First-principles data

| Formula | Space group | System | Method | Remark | Result | experiment |
|---|---|---|---|---|---|---|
| monoclinic HfTiO<sub>4</sub> | P2/c | - | HSEsol | - | calculated minimum direct band gap 4.420 eV | - |
| monoclinic Tl<sub>2</sub>PdHgCl<sub>6</sub> | C2/m | +3% shear strain between [001] and [010] | B3PW91 | - | calculated minimum direct band gap 3.248 eV | - |
| tetragonal Au<sub>2</sub>ZnSiSe<sub>4</sub> | I-4 | - | LC-ωPBE | - | calculated minimum direct band gap 5.631 eV | - |
| trigonal RbGaAsH | P3m1 | - | evGW@r²SCAN | - | calculated minimum direct band gap 2.276 eV | - |
| triclinic AlIn<sub>3</sub>N<sub>2</sub>PAs | P1 | - | GGA-PBEsol | doubtful: the gap is so narrow that the bands may be crossed or inverted | calculated minimum direct band gap 0.187 eV | - |
| CsKSe | P42/mmc | - | GGA-PBEsol | - | calculated minimum direct band gap 1.788 eV | - |
| Cs2MgGeCl6 | Fm-3m, no. 225 | - | GGA-PBEsol | - | calculated minimum direct band gap 3.339 eV | - |
| monoclinic Ca<sub>6</sub>S<sub>5</sub>Se | C2/m | at 2 GPa | r²SCAN+D3(BJ)-ATM | - | calculated minimum direct band gap 3.273 eV | - |
| rhombohedral MgAcSnBr | R-3m | - | HSE06+D3(BJ) | - | calculated minimum direct band gap 1.394 eV; directional harmonic mean hole mass ⟨1/m<sub>h</sub>*⟩⁻¹ 0.449 m0 | - |
| tetragonal MgZnTe<sub>2</sub> | I-42d | +1% biaxial strain in the (110) plane | HSE | - | calculated minimum direct band gap 2.575 eV; strain energy 1.433 meV per atom; mean in-plane normal stress in the tension-positive convention 0.731 GPa | - |
| tetragonal InGaN<sub>2</sub> | P-4m2 | -1% biaxial strain in the (100) plane | HSE | - | calculated minimum direct band gap 1.407 eV | In0.5Ga0.5N (alloy, wurtzite, P63mc): band gap = 1.75 eV (film, 295 K, optical absorption) |
| hexagonal SrNiO<sub>3</sub> | P6<sub>3</sub>mc | - | LMBJ | - | calculated minimum direct band gap 3.043 eV | - |
| I-Cu<sub>2</sub>WS<sub>4</sub> | I-42m | - | HSE | - | calculated minimum direct band gap 2.685 eV | - |
| Ba2ScSbO6 | Fm-3m | on the lattice of Ba2GaSbO6 | HSE | - | calculated minimum direct band gap 6.100 eV | unstrained Ba2ScSbO6 (Fm-3m): band gap = 4.2 eV (powder, diffuse reflectance) |
| Al3B2P3As2 | R3m | - | HSE | - | calculated minimum direct band gap 1.340 eV | - |
| Ba4MgSe5 | R-3m | - | HSE | - | calculated minimum direct band gap 2.955 eV; directional harmonic mean hole mass ⟨1/m<sub>h</sub>*⟩⁻¹ 0.625 m0 | - |
| trigonal Pb<sub>2</sub>SnSTe<sub>2</sub> | P3m1 | -0.8% biaxial strain in the (0001) plane | r²SCAN | - | calculated minimum direct band gap 0.677 eV | - |
| Ag2MgHgF6 | R-3 | - | DFT-LDA | - | calculated minimum direct band gap 0.869 eV | - |
| BaRhO6I | P312 | +6.75% shear strain between [11-20] and [0001] | HSE | - | calculated minimum direct band gap 3.579 eV | - |
| orthorhombic GaNbO<sub>4</sub> | P2<sub>1</sub>2<sub>1</sub>2 | - | MS1 | - | calculated minimum direct band gap 2.785 eV | - |
| cubic Sr<sub>2</sub>LuPO<sub>6</sub> | Fm-3m | started as R-3 | DD-RSH-CAM | - | calculated minimum direct band gap 8.333 eV | - |
| MgCdZnO3 | P3m1 | -1.5% uniaxial strain along [1-100] | HSE | - | calculated minimum direct band gap 1.978 eV | - |
| orthorhombic RbLiBr<sub>2</sub> | Immm | +1.5% uniaxial strain along [100], other dimensions held | DD-r²SCANH | - | calculated minimum direct band gap 7.263 eV | - |
| rhombohedral B<sub>2</sub>PSb | R3m | - | PBE0 | - | calculated minimum direct band gap 2.906 eV | - |
| trigonal Na<sub>6</sub>OTe<sub>2</sub> | P-3m1 | - | GW (G₀W₀@PBEsol) | - | calculated minimum direct band gap 2.614 eV | - |
| rhombohedral In<sub>2</sub>Al<sub>3</sub>Sb<sub>4</sub>As | R3m | - | PBE0 | - | calculated minimum direct band gap 1.202 eV | - |
| AgInCl3Br | P1, no. 1 | - | HISS+SOC | - | calculated minimum direct band gap 4.417 eV | - |
| stannite-type Ag<sub>2</sub>ZnSnS<sub>4</sub> | - | +1% biaxial strain in the (001) plane | GW (G₀W₀@r²SCAN) | - | calculated minimum direct band gap 1.310 eV | - |
| orthorhombic Ca<sub>2</sub>SnO<sub>4</sub> | Pbam | +1.5% biaxial strain in the (001) plane | HISS | - | calculated minimum direct band gap 5.597 eV; strain energy 5.057 meV per atom; mean in-plane normal stress in the tension-positive convention 4.126 GPa | unstrained Ca2SnO4 (Pbam): band gap = 5.05 eV |
| tetragonal RbScO<sub>2</sub> | P4/nmm | at 3 GPa | MS-B86bl | - | calculated minimum direct band gap 3.947 eV | - |
| tetragonal SnGe<sub>2</sub>Si<sub>5</sub> | P-42m | +2% uniaxial strain along [001], other dimensions held | HSE | - | calculated minimum direct band gap 0.778 eV | - |
| Sr2AgAuO4 | C2/m | - | CAM-B3LYP | - | calculated minimum direct band gap 5.976 eV; isotropic shear modulus μ (Hill approximation) 37.26 GPa; Hill-averaged Young's modulus 98.41 GPa; Hill-averaged Poisson ratio 0.320; polycrystalline longitudinal sound velocity 4.442 km/s; transverse sound velocity v<sub>t</sub> of the polycrystalline aggregate 2.284 km/s | - |